First-principles data

tetragonal Hf2TaSi2 (P4/mbm, tetragonal) by PBEsol -> volume 16.8 Å³/atom
monoclinic N3SO2F (Cc, monoclinic) by r2SCAN+rVV10 -> shear modulus 8 GPa, Young's modulus 20 GPa
tetragonal Na4IrO5 (I4, tetragonal) by r2SCAN -> largest atomic moment 1.03 μB, magnetisation 0.00 T, lead of parallel spins over the best other order -25 meV per magnetic atom
rhombohedral CuBe3AlO5 (R-3m, rhombohedral) by r2SCAN -> formation energy -2.70 eV/atom
hexagonal Hf5Sn3 (P63/mcm, hexagonal) by r2SCAN -> formation energy -0.43 eV/atom
trigonal IrSn4 (P3121, trigonal), treated as non-magnetic by r2SCAN -> volume 23.3 Å³/atom [observed: IrSn4 (I41/acd): volume 22.66 Å³/atom (diffraction)]
monoclinic Hf2SnO5 (P21/c, monoclinic) by r2SCAN -> density 8.78 g/cm³, energy above competing phases 26 meV/atom, cohesive energy 6.95 eV/atom
monoclinic BeZn2Si3As6 (C2, monoclinic) by HSE06 -> calculated least direct gap 1.75 eV
rhombohedral SrCa2Te2I2 (R-3m, rhombohedral), antimony incorporated on the tellurium sublattice by r2SCAN+rVV10, against HSE06's band edges -> defect's donor level, below the conduction-band bottom 2.50 eV, defect's acceptor level, above the valence-band top 1.04 eV, defect's deepest level, from the nearer band edge 1.04 eV, peak energy of the acceptor's emission 1.52 eV, defect's classical barrier to capture 1.36 eV
rhombohedral CdSnF6 (R-3, rhombohedral) by r2SCAN+rVV10 -> calculated least direct gap 4.79 eV
trigonal RuSn4Te2 (P-3m1, trigonal) by r2SCAN (remark: the magnetic order is undecided) -> largest atomic moment 0.39 μB, magnetisation 0.05 T, size of the spin polarisation at Fermi level 7 %, lead of parallel spins over the best other order 2 meV per magnetic atom
cubic Cd2TiO4 (Fd-3m, cubic), nitrogen incorporated on the oxygen sublattice by r2SCAN, against HSE06's band edges -> defect's donor level, below the conduction-band bottom 2.78 eV, depth of N's deepest level 1.75 eV, defect's acceptor level, above the valence-band top 1.75 eV
rhombohedral Li3Ca3Pr3Mg17Zn3 (R3m, rhombohedral) by r2SCAN -> formation energy -0.12 eV/atom
rhombohedral Ba8Pt3P(0001) surface (R-3m, rhombohedral) by RPBE -> adsorption energy of H by RPBE -0.29 eV, adsorption energy of CO by RPBE -0.56 eV, adsorption energy of H less that of CO by RPBE 0.27 eV
orthorhombic K2TiO3 (Cmce, orthorhombic) by r2SCAN -> formation energy -2.65 eV/atom [observed: K2TiO3 (Cmcm): formation enthalpy -1610 kJ/mol]
triclinic HfZrI8 (P-1, triclinic) by HSE06 -> calculated least direct gap 2.75 eV, calculated band gap with spin-orbit coupling 2.50 eV
tetragonal CsAlTa4Te4 (P4/m, tetragonal) by r2SCAN+rVV10 -> mean surface energy of the equilibrium shape 0.22 J/m², share of the equilibrium shape on its main form of face 93 %, flatness of the equilibrium shape 1, elongation of the equilibrium shape 6.85, sphericity of the equilibrium shape 0.60, formation energy of a 5 nm particle -0.499 eV per atom
Th3Al2C (I4/mmm) by r2SCAN -> volume 24.9 Å³/atom
tetragonal La11Se12S4(001) surface (P-4, tetragonal) by r2SCAN (remark: on (001), N next to La, H to S) -> energy of NH3's fragments side by side in r2SCAN 0.24 eV
monoclinic Nb5VO15 (Cc, monoclinic) by r2SCAN -> shear modulus 63 GPa, Young's modulus 161 GPa
tetragonal Ba3TiO4(O2) (I4/mcm, tetragonal) by r2SCAN -> shear modulus 36 GPa, Young's modulus 92 GPa
cubic In3O4 (Fd-3m, cubic) by r2SCAN -> magnetic moment 0.00 μB/atom
rhombohedral Lu4Co7Ga (R-3m, rhombohedral), double counting: fixed, kelvin: 600 by r2SCAN+DMFT at 600 K with a fixed double counting -> magnetic ions' share of the states at the poorer edge of the gap by DMFT, taken as 0 if there is no gap or a wide band sets it 0.00 %
cubic UMo26 (Im-3m, cubic) by r2SCAN -> shear modulus 121 GPa, Young's modulus 316 GPa